compound & space group & system & method & remark & result & measured \\
\hline
tetragonal WSe₃ & P4/ncc & -3% biaxial strain parallel to (001), zero out-of-plane strain & HSE06 hybrid DFT & doubtful: the step to a band edge, which was taken from another method's bands, may not hold here & calculated Eg 0.49 eV & - \\
orthorhombic ZrTiO₄ & Pmma & under biaxial strain of -4.5% in the (001) plane & DFT (PBE) & - & strain-induced change in total energy 42.07 meV atom⁻¹; mean in-plane stress σ∥ (positive = tensile) -11.33 GPa & - \\
CaF2 & Fm-3m & +2% biaxial strain in the (001) plane & DFT (PBE) & - & ε(0) 9.4 & unstrained CaF2 (Fm-3m): static permittivity 6.7 \\
tetragonal SnZnO₂ & P4mm & - & DFT-LDA & without LO-TO splitting & highest Γ-point phonon frequency 548 1/cm & - \\
rhombohedral GaAl₃O₆ & R3 & - & r2SCAN meta-GGA & - & calculated Eg 5.31 eV & GaAl3O6 (alloy, R-3c): band gap 7.88 eV (film, XPS energy-loss onset) \\
MoSSe & - & isolated sheet & MACE-MPA-0 (machine-learned potential) & without LO-TO splitting & highest Γ-point phonon frequency 410 1/cm & - \\
monoclinic Ga₂AlPAs₂ & C2 & under biaxial strain of +0.75% in the (001) plane & DFT (PBEsol) & - & a-axis length 5.637 angstrom; unit cell dimension b 16.89 angstrom; cell parameter along the c axis 5.553 angstrom; density 4.361 g/cm³; average nearest-neighbor distance ⟨dNN⟩ 2.402 angstrom; d_min(As–first shell) 2.448 angstrom & - \\
monoclinic Sn₃GeS₈ & P2/m & using the Sn₃GeSe₈ cell parameters & DFT-LDA & - & calculated min. direct gap 0.323 eV & - \\
rhombohedral LaNbC₂ & R3̄m & - & LDA+U & - & volume 14.0 Å^3/atom & - \\
ScGa2AlN4 & P3m1 & at 16 GPa & DFT (PBE) & - & volume 11.2 Å^3/atom & - \\
bcc Fe & Im3̄m & - & rSCAN & - & net spin moment 2.62 μB/atom & saturation moment per atom 2.2 μB (bcc) \\
hexagonal NbSiC₂ & P6₃mc & - & TPSS & - & volume 12.4 Å^3/atom & - \\
trigonal MgF₂ & P3̄m1 & - & GW (G0W0 from PBE) & - & calculated Eg 11.02 eV & MgF2 (P42/mnm): band gap 12.2 eV \\
rhombohedral TiIn₃O₆ & R3 & - & PBE+U & - & DOS near EF (about ±0.2 eV) 0.254 states/eV per atom; spin polarisation of the electronic states near the Fermi level 73.41 %; maximum local spin moment 0.483 Bohr magnetons & - \\
hexagonal LaIr₃GeSi & P6/mmm & under biaxial strain of -4.5% in the (0001) plane & DFT (PBE) & - & DOS near EF (about ±0.4 eV) 0.351 states/eV per atom & - \\
rhombohedral NbTaCSi & R3m & - & MACE-MPA-0 (machine-learned potential) & without LO-TO splitting & highest Γ-point phonon frequency 553 1/cm & - \\
trigonal B₅AlN₆ & P3m1 & - & HSE06+D3(BJ)-ATM & - & calculated Eg 4.53 eV & - \\
trigonal MgZn₂S₂Se & P3m1 & under biaxial strain of +3% in the (0001) plane & DFT (PBE) & - & volume 23.2 Å^3/atom & - \\
1T-HfS₂ & - & under biaxial strain of -1% in the (0001) plane & DFT-LDA & without LO-TO splitting & highest Γ-point phonon frequency 340 1/cm & unstrained HfS2 (P-3m1): highest zone-centre phonon 336 cm⁻¹ (single crystal, Raman scattering) \\
Sr3Zr2HfO9 & P-3m1 & - & PW91 & - & calculated Eg 3.34 eV & - \\
Mn6InGaC2 & P4/mmm & -3% biaxial strain in the (001) plane & AM05 & - & DOS near EF (about ±0.2 eV) 0.719 states/eV per atom; spin polarisation of the electronic states near the Fermi level -41.21 %; maximum local spin moment 2.542 Bohr magnetons & - \\
hexagonal SiP₂O₇ & P6₃/m & under biaxial strain of +1.5% in the (0001) plane & SevenNet-0 (machine-learned potential) & - & volume 12.3 Å^3/atom & unstrained SiP2O7 (P21/c): volume 10.88 Å³/atom (diffraction) \\
Pt8GeSi7 & Cm & on the lattice of Ni8GeSi7 & DFT (PBE) & - & DOS near EF (about ±0.4 eV) 0.212 states/eV per atom & - \\
trigonal Zn₄S₃Se & P3m1 & - & DFT (PBE) & - & ΔHf -0.77 eV atom⁻¹ & - \\
monoclinic GeSi₂ & C2/m & under biaxial strain of -1.5% in the (001) plane & DFT (PBEsol) & doubtful: the gap is so narrow that the bands may be inverted & hole effective mass (harmonic mean over directions) 0.171 m0 & - \\
rhombohedral Al₂ScInN₄ & R3m & - & DFT (PBEsol) & - & density 5.538 g/cm³; average nearest-neighbor distance ⟨dNN⟩ 2.134 angstrom; a-axis length 3.057 angstrom; cell parameter along the c axis 29.98 angstrom; ⟨d⟩ from the Al site to its 6 NNs 2.099 angstrom & - \\
tetragonal SrMnSbF & P4/nmm & +1.5% biaxial strain parallel to (001), zero out-of-plane strain & PET-OMat-S (machine-learned potential) & doubtful: it relaxed to a cell whose proportions differ from the given one's by over 8% & strain-induced change in total energy 4.247 meV atom⁻¹; mean in-plane stress σ∥ (positive = tensile) 1.808 GPa & - \\
Al2PSb & P-4m2 & on the lattice of Al2AsSb & HSE03 & - & calculated Eg 1.10 eV & - \\
SrMg2P2 & P-3m1 & on the lattice of SrMg2As2 & DFT (PBEsol) & - & hole effective mass (harmonic mean over directions) 0.318 m0 & - \\
rhombohedral ScNbPS₂ & R3m & - & optB88-vdW & - & DOS near EF (about ±0.2 eV) 0.489 states/eV per atom & - \\
trigonal Pt₇Ge₂Si₂ & P3m1 & - & DFT (PBE) & - & DOS near EF (about ±0.4 eV) 0.260 states/eV per atom & - \\
monoclinic CdZn₃Te₄ & Cm & -2.25% biaxial strain parallel to (001), zero out-of-plane strain & WC & - & hole effective mass (harmonic mean over directions) 0.194 m0; strain-induced change in total energy 10.82 meV atom⁻¹; mean in-plane stress σ∥ (positive = tensile) -2.686 GPa & - \\